Experimentally, Mo0.5W0.5Se2 (monolayer, P63/mmc) has an optical gap of 1.65 eV (monolayer, 12 K, photoluminescence).
Task: estimate the HSE06@PBE result for an ultrathin sheet of WMoSe4 (Pmma) (4 layers).
Answer: theoretical bandgap 1.36 eV

In experiments on bulk LaCuOS (P4/nmm), the band gap is 3.1 eV.
Task: estimate the RPBE result for the LaCuOS (100) surface (P4/nmm) (6.0 Å film).
Answer: theoretical bandgap 0.94 eV

Q: What does RPBE give for a (111) slab of Rh (about 11 Å thick)?
A: The theoretical bandgap is 0.00 eV.

Q: What does r2SCAN+D3(BJ) give for the LiAg2Cd (110) surface (Fm-3m) (4.7 Å film)?
A: The theoretical bandgap is 0.00 eV.

In experiments on GaP (F-43m), the band gap is 2.2 eV (p-type).
Q: What does DFT-LDA give for the GaP (110) surface (7.7 Å film)?
A: The theoretical bandgap is 1.09 eV.

When WS2 (P63/mmc) is measured, the band gap is 1.35 eV (2H).
Q: What does HSE03 give for WS2 (P63/mmc)?
A: The theoretical bandgap is 1.27 eV.

Task: estimate the r2SCAN meta-GGA result for Al3Ga3P2As3Sb (Cm).
Answer: theoretical bandgap 1.07 eV

Task: estimate the TPSS result for the GaAl2Sb3 (010) surface (Imm2) (19.8 Å film).
Answer: theoretical bandgap 0.67 eV

Q: What does HSE06@PBE give for ZrGeSi4N8 (Pm)?
A: The theoretical bandgap is 4.00 eV.

Task: estimate the PBE+D3 result for Ag2CS3 (Cmc21).
Answer: theoretical bandgap 0.29 eV

Q: What does r2SCAN meta-GGA give for TiCo3Al2 (Pmma)?
A: The theoretical bandgap is 0.00 eV.

Task: estimate the HSE06@PBE result for the CaHfO2F2 (11-20) surface (R3m) (7.4 Å film).
Answer: theoretical bandgap 5.77 eV

Task: estimate the vdW-DF-cx result for Ga3Al2As4Sb (R3m).
Answer: theoretical bandgap 0.00 eV

Task: estimate the GGA-PBEsol result for the SnPb2SeTe2 (10-10) surface (P-3m1) (3.8 Å film).
Answer: theoretical bandgap 0.00 eV

Task: estimate the HSE06 hybrid DFT result for Gd4Lu3ScO12 (P-1).
Answer: theoretical bandgap 6.01 eV

Q: What does GW (G₀W₀@PBE) give for W3MoS5Te3 (Pm)?
A: The theoretical bandgap is 1.13 eV.

Q: What does GGA-PBE give for the (110) surface of AuGaAl (F-43m) (8.6 Å film)?
A: The theoretical bandgap is 0.00 eV.

Q: What does DFT-LDA give for HfPtSSe3 (Pm)?
A: The theoretical bandgap is 0.00 eV.

Q: What does DFT-LDA give for the TiCuAl2 (100) surface (Pmn21) (8.2 Å film)?
A: The theoretical bandgap is 0.00 eV.

Measurements on bulk SiC (2H, P63mc) find a band gap of 3.3 eV (298 K, indirect, approximate).
Q: What does r2SCAN meta-GGA give for the 2H-SiC (10-10) surface (13.3 Å film, hydrogen-capped)?
A: The theoretical bandgap is 2.99 eV.

Task: estimate the DFT-LDA result for a sheet of SnGeSb4Te8 (C2/m) (2 layers).
Answer: theoretical bandgap 0.37 eV

Q: What does HSE06@PBE give for the HfSiC2 (11-20) surface (R3m) (6.6 Å film)?
A: The theoretical bandgap is 1.62 eV.

In experiments on Si0.5Ge0.5 (alloy, amorphous), the optical gap is 1.43 eV (film, hydrogenated a-Si,Ge:H, about 50 at.% Ge, magnetron sputtered, Tauc plot).
Task: estimate the GGA-PBEsol result for 2H-SiGe.
Answer: theoretical bandgap 0.35 eV

Task: estimate the PBE+rVV10L result for a (001) slab of TiAl4 (about 10 Å thick ({310} on the underlying cubic axes), with Ni for the outermost Al).
Answer: theoretical bandgap 0.00 eV

When HfS2 (CdI2-type layered hexagonal, P-3m1) is measured, the band gap is 2.01 eV (single crystal, 300 K, optical absorption).
Q: What does PBE0@PBE give for HfS2 (I-42d)?
A: The theoretical bandgap is 4.24 eV.

Task: estimate the optB88-vdW result for PdAuSn8 (C222).
Answer: theoretical bandgap 0.00 eV

Task: estimate the DFT-LDA result for a (010) slab of MgZn3O4 (about 8 Å thick ({110} on the underlying tetragonal axes)) (remark: doubtful: the gap is so narrow that the bands may be crossed or inverted).
Answer: theoretical bandgap 0.07 eV

Q: What does HSE06@PBE give for Ga2Te2S (Cc)?
A: The theoretical bandgap is 1.46 eV.

Experimentally, PbBi2Te4 (R-3m) has a band gap of 0.23 eV (an indirect gap, at 17 K, by angle-resolved photoemission, on a single crystal).
Q: What does r2SCAN+rVV10 give for rucklidgeite (PbBi2Te4) (R-3m)?
A: The theoretical bandgap is 0.68 eV.

Q: What does GGA-PBEsol give for Cr2NCl (P3m1) (remark: doubtful)?
A: The theoretical bandgap is 0.00 eV.

Q: What does PBE0@PBE give for Mg6P3Br2Cl (R32)?
A: The theoretical bandgap is 2.42 eV.

Task: estimate the GGA-PBE result for Ag2BrCl (P4/mmm).
Answer: theoretical bandgap 0.62 eV